Calculated properties

Compound, Space group, System, Method, E_form [eV atom⁻¹], observed
Ba₂Nb₄O₇, "P4/mmm, tetragonal", -, r2SCAN, -2.68, -
LiSrCaAlSbSe2, R-3m, -, r2SCAN, -1.51, -
Nb₂Fe₃Al₃, "R-3m, rhombohedral", -, r2SCAN, -0.28, -
CoTi2S4, P-3m1, -, r2SCAN, -1.28, -
CaTa₂O₅(OH)₂, "Amm2, orthorhombic", -, r²SCAN+rVV10, -2.69, -
HgCdP₈, "P-1, triclinic", -, r²SCANh, -0.06, -
rhombohedral perovskite LaAlO₃, -, -, r²SCAN+rVV10, -3.71, formation enthalpy = -3588 kJ/mol for La2Al2O6 (298 K)
Zn4SeS3, P3m1, -, r²SCAN+rVV10, -0.93, -
NaAgGa₂O₄, "Pc, monoclinic", -, HSE06, -1.59, -
Y₁₆Zr₂₁N₄₀, "R-3m, rhombohedral", -, PBEsol, -1.83, -
Hg₂Co₂O₇, "Fd-3m, cubic", -, r2SCAN, -0.63, -
MgB₂C₂, "Pnnm, orthorhombic", -, r2SCAN, -0.23, -
Ca₃B₂P₄, "C2/c, monoclinic", -, r2SCAN, -0.76, -
Ag₂IF, "Cmce, orthorhombic", -, r²SCAN+rVV10, -0.72, -
BiAsO₃, "P2₁2₁2₁, orthorhombic", -, r2SCAN, -1.29, -
Sr8Ca7CuO16, Fmmm, -, r²SCAN0, -2.85, -
La₉Pt₂₆B₁₀, "I4/mmm, tetragonal", -, r2SCAN, -0.93, -
YCo₃B₂, "P6/mmm, hexagonal", -, r2SCAN, -0.40, -
YThBeAl₂Si₃, "P3m1, trigonal", -, LDA, -0.47, -
KMgAlH6, P-31c, -, r²SCANh, -0.26, -
La₅Ag₂Sb, "I4/mcm, tetragonal", -, r²SCAN+rVV10, -0.49, -
LaPd₅, "P6/mmm, hexagonal", -, r2SCAN, -0.59, -
Sc2ZnSbI, R-3m, -, r2SCAN, -0.96, -
ZnSeO₄, "Pnma, orthorhombic", -, r²SCAN+rVV10, -1.08, "ZnSeO4 (phase not stated): formation enthalpy = -664.73 kJ/mol, or -1.1482 eV/atom (298.15 K, solution calorimetry)"
Ca2Ta2O7, Fd-3m, -, r2SCAN, -3.31, -
antimonselite (Sb₂Se₃), -, -, HSE06+D3, -0.26, "formation enthalpy = -128 kJ/mol, or -0.265 eV per atom (at 298.15 K, by direct synthesis calorimetry)"
Sc₂CoSi₂, "C2/m, monoclinic", -, r2SCAN, -0.82, -
NaLa4Pd15H, R3m, no spin, r2SCAN, -0.66, -
Ca(O₂)₂, "I4/mmm, tetragonal", -, r2SCAN, -1.17, -
Al₁₆Sb₁₉, "R3, rhombohedral", -, r²SCAN+rVV10, -0.18, -
MgGa₂SnN₄, "I-42m, tetragonal", -, r2SCAN, -0.53, -
CsCuThTe₃, "Cmcm, orthorhombic", -, HSE06, -1.22, -